{"compound": "Na3LiC2O6", "space_group": "Cm", "method": "PBE", "calculated band gap E_g [eV]": 3.82}
{"compound": "CeLaTe6", "space_group": "Amm2", "system": "two-dimensional crystal, 1 layer", "method": "PBE+D3", "magnetic moment per atom [Bohr magnetons per atom]": 0.06}
{"compound": "HfO2", "space_group": "P42/nmc", "system": "(1 0 0) face, 3.6 Å film", "method": "HSE06@PBE", "electron affinity (EA) [eV]": 1.62, "lab value": "HfO2 (phase not stated): electron affinity = 2.5 eV"}
{"compound": "GaMo6Sb", "space_group": "Pm-3", "system": "V_Sb⁰, 32-atom cell, from the pure elements", "method": "PBEsol", "remark": "doubtful: it includes the strain energy of another functional's geometry", "E_form [eV]": 1.61}
{"compound": "O4WZn", "space_group": "P2/c", "method": "PBE", "lattice parameter a [Å]": 4.736, "lattice parameter b [Å]": 5.818, "lattice parameter c [Å]": 4.967, "theoretical density [g/cm3]": 7.601, "mean distance to the closest neighbouring atom [Å]": 1.891, "conventional unit-cell parameter β [°]": 90.89, "lab value": "a = 4.698, b = 5.722, c = 4.928 Å (powder XRD, on the paper's own axes), density = 7.87 g/cm³"}
{"compound": "SSeW", "space_group": "P3m1", "system": "P_S (site 1 of 4), 1 in 16", "method": "PET-OMAD-S+D3(BJ) (machine-learned potential)", "substitution energy [eV]": 1.45}
{"compound": "Hg2SeTe2Zn", "space_group": "Imm2", "system": "Te_i⁰, 30-atom cell, from the pure elements", "method": "PET-OMAD-S (machine-learned potential)", "E_form [eV]": 1.07}
{"compound": "LiS4Ta2", "space_group": "P-3m1", "system": "two-dimensional crystal, 2 layers", "method": "LDA (VWN)", "near-Fermi-level density of states (DOS, window half-width ≈ 0.2 eV) [states/eV per atom]": 0.380}
{"compound": "HfSiV", "space_group": "P4/nmm", "system": "(1 0 0) face, 9.1 Å film", "method": "r2SCAN+rVV10", "calculated band gap E_g [eV]": 0.00}
{"compound": "CoCu", "space_group": "C2/m", "system": "(1 0 0) face, 8.2 Å film", "method": "PET-OMat-S (machine-learned potential)", "surface energy [J m-2]": 1.63}
{"compound": "Ga2Al3P4As", "space_group": "Cm", "system": "(010) surface, 3.9 Å film", "method": "revPBE", "electron affinity (EA) [eV]": 3.49}
{"compound": "NaSnP", "space_group": "P63mc", "system": "(11-20) surface, 5.8 Å film", "method": "LDA", "electron affinity (EA) [eV]": 3.45}
{"compound": "AlInMgO4", "space_group": "R3m", "method": "r2SCAN", "lattice parameter a [Å]": 3.280, "lattice parameter c [Å]": 25.11, "theoretical density [g/cm3]": 4.900, "mean distance to the closest neighbouring atom [Å]": 1.939, "average distance from In to its 6 nearest neighbors [Å]": 2.186}
{"compound": "Cl6LaY", "space_group": "P-6", "method": "PBEsol", "volume per atom [Å³/atom]": 24.4}
{"compound": "InGaAlAs3", "space_group": "P1", "system": "neutral As vacancy (site 1 of 6), 24-atom cell", "method": "PBE", "average outward relaxation of the first-neighbor shell around the defect [Å]": -0.086, "greatest distance moved by any host atom [Å]": 0.814}
{"compound": "rhombohedral perovskite KNbO3", "system": "Ru_Nb, 1 in 7", "method": "r2SCAN", "substitution energy [eV]": 7.09}
{"compound": "L12 AlFe3", "space_group": "Pm-3m", "system": "(1 1 1) face, 8.3 Å film", "method": "PBE", "remark": "doubtful: it includes the strain energy of another functional's geometry", "surface energy [J m-2]": 2.05}
{"compound": "ScAg2", "space_group": "I4/mmm", "system": "(110) surface, 12.6 Å film", "method": "PBE", "surface energy [J m-2]": 1.07}
{"compound": "AsO4Sb", "space_group": "P21/m", "system": "two-dimensional crystal, 1 layer", "method": "SevenNet-0+D3(BJ) (machine-learned potential)", "energy of cleavage [J m-2]": 0.47}
{"compound": "N2SiZn", "space_group": "P3m1", "method": "PW91", "directional harmonic mean hole mass ⟨1/m_h*⟩⁻¹ [m_0]": 0.650}
{"compound": "As2Ga4InP3", "space_group": "Cm", "system": "(0 1 0) face, 4.0 Å film", "method": "r2SCAN", "E_vac − E_VBM [eV]": 5.63}
{"compound": "Fe2CuPdN", "space_group": "P4/mmm", "method": "PBEsol", "near-Fermi-level density of states (DOS, window half-width ≈ 0.4 eV) [states/eV per atom]": 0.754, "spin polarisation near the Fermi level [%]": -69.75, "largest local magnetic moment (spin contribution) [μ_B]": 2.410}
{"compound": "Ge2Se3Sn", "space_group": "Cm", "method": "PET-OMat-S (machine-learned potential)", "ΔH_f [eV atom⁻¹]": -0.29}
{"compound": "pyrophanite (MnTiO3)", "space_group": "R-3", "system": "neutral Mn-on-Ti antisite, 40-atom cell", "method": "PBE", "average outward relaxation of the first-neighbor shell around the defect [Å]": -0.036, "greatest distance moved by any host atom [Å]": 0.053}
{"compound": "GeIn4O14Si3", "space_group": "R-3m", "method": "SevenNet-0+D3(BJ) (machine-learned potential)", "volume per atom [Å³/atom]": 10.0}
{"compound": "A-type Lu2O3", "space_group": "P-3m1", "system": "(0001) face, 11.4 Å film", "method": "PBE", "remark": "doubtful: it includes the strain energy of another functional's geometry", "surface energy [J m-2]": 0.61}
{"compound": "Ba2Te3", "space_group": "I41md", "system": "(1 1 0) face, 9.4 Å film", "method": "rSCAN", "remark": "doubtful: it includes the strain energy of another functional's geometry", "surface energy [J m-2]": 0.37}
{"compound": "Ba2O6SnTi", "space_group": "Fm-3m", "system": "Ti_Ba⁰, 30-atom cell", "method": "r2SCAN", "total magnetic moment per cell [μ_B]": 2, "largest local magnetic moment (spin contribution) [μ_B]": 1.143}
{"compound": "B4HfV", "space_group": "Immm", "method": "PBE", "near-Fermi-level density of states (DOS, window half-width ≈ 0.4 eV) [states/eV per atom]": 0.355, "Γ-point frequency of the computational cell's topmost phonon branch [cm^-1]": 871.8, "directionally averaged bare plasma frequency [eV]": 5.018, "directionally averaged resistivity–mean free path product [10⁻¹⁶ Ω m²]": 10.02, "energy relative to the composition-weighted average of HfB2 and VB2 in their P6/mmm forms [meV atom⁻¹]": 75.46}
{"compound": "SnSi2Ge3", "space_group": "P3m1", "method": "PET-OMAD-S (machine-learned potential)", "single-crystal elastic constant C44 [GPa]": 26.75, "ν_H": 0.285, "Vickers hardness predicted by an empirical model [GPa]": 4.854, "polycrystalline longitudinal sound velocity [km s⁻¹]": 4.808, "S-wave velocity of the polycrystalline material [km s⁻¹]": 2.636, "elastic-constant Debye temperature T_D [K]": 305.5}
{"compound": "AsGeSe", "system": "two-dimensional crystal", "method": "PBE", "E_vac − E_VBM [eV]": 5.53}
{"compound": "BeF6Pd", "space_group": "R-3", "method": "SevenNet-0 (machine-learned potential)", "single-crystal elastic constant C44 [GPa]": 34.45, "ν_H": 0.256, "polycrystalline longitudinal sound velocity [km s⁻¹]": 4.592, "S-wave velocity of the polycrystalline material [km s⁻¹]": 2.630, "elastic-constant Debye temperature T_D [K]": 390.6}